First-principles data

GaIn2ScO6 (space group #146) by SevenNet-0 (machine-learned potential) -> cell volume per atom 12.1 Å³/atom
NiCo5Fe6 (space group #65), (001) in-plane biaxial strain of +0.5% by EAM (force field) -> cell volume per atom 11.4 Å³/atom
SnSi2C3 (space group #8), (001) in-plane biaxial strain of +0.75% by PET-OMat-S (machine-learned potential) -> cell volume per atom 12.5 Å³/atom
Cu3Ni2 (space group #166) by EAM (force field) -> cell volume per atom 11.4 Å³/atom
SnAg3 (space group #187), at 10 GPa by r2SCAN -> cell volume per atom 17.7 Å³/atom; vs lab value: SnAg3 (Pmmn) at ambient pressure: volume 18.49 Å³/atom (diffraction)
Al5GaAs6 (space group #156) by PET-OMAD-S (machine-learned potential) -> cell volume per atom 22.9 Å³/atom
GeTiO4 (space group #113), (001) in-plane biaxial strain of +1.6% by PET-OMAD-S (machine-learned potential) -> cell volume per atom 10.1 Å³/atom
HgBa2Ca2Cu3O8 (space group P4/mmm) by PBEsol -> cell volume per atom 14.7 Å³/atom
indium monoselenide (space group #216) by PBE+D3(BJ) -> cell volume per atom 34.4 Å³/atom
CuCo (space group #129) by PET-OMat-S (machine-learned potential) -> cell volume per atom 11.3 Å³/atom
zinc selenide by CHGNet 0.3.0 (machine-learned potential) -> cell volume per atom 23.7 Å³/atom; vs lab value: volume 22.76 Å³/atom (diffraction)
ScBP2 (space group #156) by PBE+D3(BJ) -> cell volume per atom 14.0 Å³/atom
rhombohedral antimony (space group #166) by PBE -> cell volume per atom 31.5 Å³/atom; vs lab value: volume 29.96 Å³/atom (4 K, diffraction)
Cd3SeTe2 (space group #164) by MS2 -> cell volume per atom 25.5 Å³/atom
Pb2ZrTiO6 (space group Fm-3m), at 7.5 GPa by PBE -> cell volume per atom 13.0 Å³/atom
PbHfO3 (space group P4mm) by PBEsol -> cell volume per atom 14.0 Å³/atom; vs lab value: PbHfO3 (Pbam): volume 13.97 Å³/atom (diffraction)